First-principles data

Calculations on GaN (space group P63/mmc) (at 1.5 GPa) with r²SCAN+rVV10 yield a computed VBM–CBM gap of 1.75 eV. In the lab, GaN (wurtzite, P63mc) at ambient pressure shows a band gap of 3.39 eV (298 K).
Calculations on SnPb4SeTe4 (space group R3m) with LDA yield a computed VBM–CBM gap of 0.29 eV.
With GLLB-SC, we obtain for ordered Mg0.5Cd0.5Te (space group P3m1) (pressure: 8 GPa) a computed VBM–CBM gap of 2.93 eV.
With AM05, we obtain for ordered Ba0.5Sr0.5HfO3 (space group P4/mmm) (uniaxially strained by -2% along [001]) a computed VBM–CBM gap of 3.52 eV.
With r2SCAN, we obtain for Cd2Zn2S3Se (space group P3m1) a computed VBM–CBM gap of 1.21 eV.
Calculations on wurtzite MgO (space group P63mc) with GW (G0W0 from PBE) yield a computed VBM–CBM gap of 5.67 eV. Measurements on MgO (Fm-3m) find a band gap of 7.8 eV.
Calculations on Cd4TeS3 (space group P-43m) (+1.6% uniaxial strain along [111]) with LDA yield a computed VBM–CBM gap of 0.47 eV.
Calculations on SnC (space group P6_3mc) with PBEsol yield a computed VBM–CBM gap of 0.87 eV.
With PBE0@PBE, we obtain for Sn2ZrN4 (space group P2_1/m) (pressure: 5 GPa) a computed VBM–CBM gap of 2.95 eV.
Calculations on InGaAl2N4 (space group P-42m) (+1% biaxial strain in the (001) plane) with r²SCAN+D3(BJ) yield a computed VBM–CBM gap of 2.41 eV.
With HSE06, we obtain for GaAl2InN3Sb (space group P1) a computed VBM–CBM gap of 0.00 eV.
Calculations on Al4P2AsSb (space group R3m) (on the lattice of Ga4P2AsSb) with PBE yield a computed VBM–CBM gap of 0.41 eV.
With HSE06@PBE, we obtain for Bi2OS2 (space group P4/nmm) a computed VBM–CBM gap of 1.17 eV. Experiment gives it a band gap of 0.99 eV (tetragonal layered, CeOBiS2 type, powder, diffuse reflectance).
With PBE+D3(BJ), we obtain for BPO4 (space group I222) (uniaxially strained by +3% along [100]) a computed VBM–CBM gap of 5.61 eV.
With optB88-vdW, we obtain for GePtS2Se2 (space group P3m1) (under biaxial strain of +1.5% in the (0001) plane) a computed VBM–CBM gap of 0.00 eV.
Calculations on GaS (space group P-6m2) (under biaxial strain of +1.5% in the (0001) plane) with r²SCAN+D3(BJ) yield a computed VBM–CBM gap of 1.81 eV. When unstrained GaS (P63/mmc) is measured, the band gap is 2.4 eV (approximate).